| compound | symmetry | case | functional | calculated largest eigenvalue gap in the neighborhood of the Fermi level [eV] | calculated E_LUMO − E_HOMO [eV] | measured |
|---|---|---|---|---|---|---|
| AlGaS₃ | P-1 | V_S[0] (next to 1 Al and 2 Ga), supercell size: 30 atoms | HSE06+D3(BJ) | 2.266 | 2.266 | - |
| ferroelectric NNaO₂ | - | - | DFT (PBEsol) | 2.391 | 2.391 | optical gap 3.14 eV (293.15 K, optical absorption edge) |
| SSeSi | P3m1 | Sb_Si, on 1 of 9 sublattice sites | PBE+D3 | 0.318 | 0.000 | - |
| GeO₈SiSn₂ | Pmmm | - | HSE06@PBE | 2.902 | 2.902 | - |
| Si3Ge3N8 | Cc | - | HSE06@PBE | 4.999 | 4.999 | - |
| spinel Co₂S₄Zn | - | V_S[0], supercell size: 28 atoms | revPBE | 0.279 | 0.279 | - |
| HfO₈TiZr₂ | Pm | Cu_Ti, on 1 of 4 sublattice sites | vdW-DF-C09 | 2.257 | 0.000 | - |
| SSe₂TeZn₄ | I-42m | Se_S[0], supercell size: 32 atoms | HSEsol | 2.273 | 2.273 | - |
| 2H delafossite AlCuO₂ | - | - | HSE06 hybrid DFT | 3.340 | 3.340 | - |
| kyanite (Al₂O₅Si) | - | Ge_Si (site 2 of 2), on 1 of 4 sublattice sites | PBE0@PBE | 7.838 | 7.838 | undoped Al2O5Si (kyanite, P-1): band gap 9.4 eV (300 K, normal-incidence specular reflectance) |
| Ge₃Si₄ | Cm | P_Si (site 3 of 8), doped with 6.25% phosphorus | rSCAN | 0.693 | 0.000 | - |
| ordered Sn₀.₁₂₅Si₀.₃₇₅Ge₀.₅ | Pmm2 | Sn_Ge[0] (next to 4 Si), supercell size: 32 atoms | r2SCANh | 0.948 | 0.948 | - |